Calculations on RbK₂Sc₉Te₁₂ (P3̄1m, No. 162) with r²SCAN+rVV10 yield a volume of 29.1 Å³ per atom.

With DFT-r2SCAN, we obtain for Ti₂CuAu₂ (I4/mmm, No. 139) a volume of 15.9 Å³ per atom.

With DFT-r2SCAN, we obtain for Ni₂GaSi (P2₁, No. 4) a volume of 11.6 Å³ per atom.

With r²SCAN+U+rVV10, we obtain for CuPd(HCO₃)(NO₃)₃ (P2₁, No. 4) a volume of 12.4 Å³ per atom.

Calculations on Lu₂Sn₂S₅ (P3̄m1, No. 164) with HSE06+D3 yield a volume of 23.3 Å³ per atom.

With DFT-r2SCAN, we obtain for Hf3TaMn3Fe5 (P3m1) a volume of 14.4 Å³ per atom.

When As2O5 (P212121) is measured, the volume is 12.07 Å³/atom (diffraction). With r²SCAN+rVV10, we obtain for arsenic anhydride (As₂O₅) (Pnma, No. 62) a volume of 11.3 Å³ per atom.

Calculations on MgCu₄P₂ (R3̄m, No. 166) with DFT-r2SCAN yield a volume of 13.7 Å³ per atom.